When NaCl-type CeN is calculated with DFT-r2SCAN, the Ce spin magnetic moment ms is 0.59 μ_B. We ran RPBE on CeCoIn5 (P4/mmm, #123) and found that its Ce spin magnetic moment ms is 0.78 μ_B and its Co spin magnetic moment ms is 0.10 μ_B. We ran RPBE on CeCu2Si2 (I4/mmm, #139) and found that its Ce spin magnetic moment ms is 0.45 μ_B. Experiment gives it an ordered moment of 0.1 μB (for Ce, spin-density wave, stoichiometric, approximate, neutron scattering). When Ce6Si4S17 (P-1, #2) is calculated with PBE+D3, the Ce spin magnetic moment ms is 1.00 μ_B. We ran BEEF-vdW on CeNi2Al3 (P6/mmm, #191) and found that its Ce spin magnetic moment ms is 0.00 μ_B. We ran LAK on CeSn3 (Pm-3m, #221) and found that its Ce spin magnetic moment ms is 1.10 μ_B. When CeB4 (P4/mbm, #127) is calculated with r2SCAN+D3, the Ce spin magnetic moment ms is 0.12 μ_B. When NaCl-type CeS is calculated with optB86b-vdW, the Ce spin magnetic moment ms is 0.00 μ_B. In the lab, it shows an ordered moment of 0.57 μB (for Ce, at a low temperature). We ran DFT-r2SCAN on monoclinic CePO4 and found that its Ce spin magnetic moment ms is 0.95 μ_B. When CeRu4Sb12 (Im-3) is calculated with r2SCAN+rVV10, the Ce spin magnetic moment ms is 1.03 μ_B. When CsCeCdSe3 (Cmcm, #63) is calculated with HSEsol, the Ce spin magnetic moment ms is 0.99 μ_B.